First-principles data

Calculations on Sr2Cd2P2Te (R-3m) with r2SCAN+rVV10 yield a density ρ of 5.15 g/cm³ and an E$_{coh}$ of 3.40 eV/atom.
With r2SCAN, we obtain for B$_{2}$Rh$_{3}$Sc (No. 8) a net magnetic moment μ of 0.0 μB/atom.
Calculations on HgO$_{8}$P$_{2}$Zn$_{2}$ (No. 2) with HSE06 yield a calculated E$_{gap}$ of 4.7 eV.
With r2SCAN, we obtain for MgNa$_{6}$O$_{4}$ (No. 186) a formation energy per atom of -1.6 eV/atom.
Calculations on KLiO$_{2}$Zn (No. 156) with r2SCAN yield an average volume per atom of 13 Å^3/atom.
With r2SCAN, we obtain for B$_{2}$Ru$_{2}$Ta (No. 144) a calculated E$_{gap}$ of 0.0 eV.
With Boltzmann equation in PET-MAD, on a structure that the potential relaxed and DFT didn't, we obtain for AgZn2AlTe4 (Pmn21) (temperature: 300) a fractional contribution of the wave-like channel to κ$_{ph}$ at T = 300 K from the BTE using a machine-learning potential (MLP) of 2 %, a Γ$_{4ph}$/Γ$_{total}$ of heat-carrying modes (300 K, BTE, ML potential) of 20 % and a phonon MFP at 50% of cumulative κ$_{L}$ at 300 K from the Boltzmann transport equation with an MLIP of 184.9 nm.
Calculations on ordered La$_{3}$In$_{0.5}$Ga$_{0.5}$ (No. 6) with r2SCAN+rVV10 yield a net magnetic moment μ of 0.0 μB/atom.
Calculations on As$_{3}$Cd$_{4}$Cs (No. 123) with r2SCAN yield a formation energy per atom of -0.4 eV/atom.
Calculations on CaSnS2 (I41/amd) with vdW-DF-cx yield an average volume per atom of 23 Å^3/atom.
With r2SCAN, we obtain for CoGa$_{5}$Ti$_{4}$ (No. 123) a largest local moment of 0.74 μ_B, a saturation magnetization of 0.00 T, an absolute DOS spin polarization at E$_{F}$ of 0.0 % and a ferromagnetic stabilization energy relative to the lowest competing magnetic order of -1 meV per magnetic atom.
With HSE06, we obtain for caesium zinc phosphate (CsZnPO$_{4}$) (No. 33) a calculated minimum vertical gap between the valence and conduction bands of 5.88 eV, a density ρ of 4.06 g/cm³ and an energy relative to competing phases of -68 meV per atom.
Calculations on Sc2WO6 (P42/mnm) with r2SCAN yield a density ρ of 5.82 g/cm³ and an E$_{coh}$ of 6.87 eV/atom.
Calculations on Fe$_{2}$Sb$_{2}$TaV (No. 115) with r2SCAN yield a formation energy per atom of -0.1 eV/atom.
With HSE06, we obtain for Li2Ga2Te3S (C2) a calculated minimum vertical gap between the valence and conduction bands of 2.75 eV and a calculated SOC-corrected band gap of 2.55 eV.
Calculations on CTaTi (No. 65) with PBE yield a net magnetic moment μ of 0.0 μB/atom.
Calculations on scandium(III) oxide (Sc$_{2}$O$_{3}$) (No. 167) with r2SCAN yield an average volume per atom of 12 Å^3/atom. As measured, Sc2O3 (Ia-3) has a volume of 11.89 Å³/atom (296 K, diffraction).
Calculations on BaCaPd (No. 62) with r2SCAN yield a formation energy per atom of -0.5 eV/atom.
With r2SCAN+rVV10, we obtain for Li2HgSCl2 (Cmc21) a maximum electromechanical coupling coefficient k_t² of 5.4 %, a largest d$_{33}$ over all crystal orientations of 9.8 pC/N, a maximum longitudinal piezoelectric stress coefficient of 0.45 C m⁻², a highest e$_{31}$,f of a substrate-clamped film of 0.27 C m⁻², a g$_{33}$,max of 136.6 mV m/N and a largest ratio of the squared effective piezoelectric coefficient e$_{31}$,f to the absolute permittivity of 1.3 GPa.
With a fit to the RPA's screening (on r2SCAN's bands), we obtain for BaMgSi (No. 62) an inverse screening length μ of 1.15 Å⁻¹.
With rev-vdW-DF2, we obtain for BiCsF$_{4}$ (No. 4) a calculated E$_{gap}$ of 4.6 eV.
With r2SCAN, for the best-conducting or the mean polarisation, we obtain for GeMg$_{3}$Pd$_{3}$Sn$_{2}$ (No. 44) a lowest plasmon energy ħω_p (highest-conductivity or averaged polarization) of 2.75 eV.
With G0W0 with spin-orbit coupling, we obtain for H$_{2}$Li$_{3}$P (No. 99) a calculated E$_{gap}$ of 3.0 eV.
Calculations on paraelectric antimony sulfide iodide (No. 62) with an independent-particle absorption spectrum (r2SCAN, shifted to HSE06's gap) yield a high-frequency dielectric constant ε$_{∞}$ in the independent-particle approximation of 9.81 and a calculated energy of the absorption threshold above the fundamental gap of 0.14 eV. In experiments on SbSI (phase not stated), the electronic permittivity is 10 (along c, 295 K).
With r2SCAN, from the optical spectrum, we obtain for AcSeTe (No. 129) (wavelength: 1064, thickness: 10) a ħω_p (Drude) of 5.00 eV.
With at 0 K, r2SCAN, we obtain for AgGaS$_{4}$Sn (No. 82) a largest clamped electro-optic coefficient of 4.89 pm/V, a max. n³r^S of 70.2 pm/V and a maximum clamped electro-optic figure of merit n³r/ε (ε along the field) of 8.15 pm/V.
Calculations on GeMoSi (No. 139) with r2SCAN yield an average volume per atom of 15 Å^3/atom.
Calculations on CsSc(CO3)2 (R-3m) with r2SCAN yield a formation energy per atom of -2.3 eV/atom.
Calculations on PbSb2O6-type strontium metaantimonate (No. 162) with HSE06 yield a calculated E$_{gap}$ of 4.9 eV. In experiments on it, the band gap is 5.0 eV (powder, optical).
With HSE06, we obtain for ScSeCl (P3m1) a calculated minimum vertical gap between the valence and conduction bands of 3.65 eV.
Calculations on NaAg2SbCl6 (R-3) with r2SCAN+rVV10 yield a calculated minimum vertical gap between the valence and conduction bands of 3.52 eV.
With r2SCAN+rVV10, we obtain for Ag$_{2}$Br$_{6}$Zr (No. 148) a max. Brillouin FOM (n⁷p²/ρv) of 1390 10⁻⁹ m² s/kg, a pressure coefficient of the mean refractive index of 65.41 10⁻³ per GPa, a maximum stress-optic constant C of 41.26 per TPa and a largest longitudinal-mode acousto-optic figure of merit of 267.58 10⁻¹⁵ s³/kg.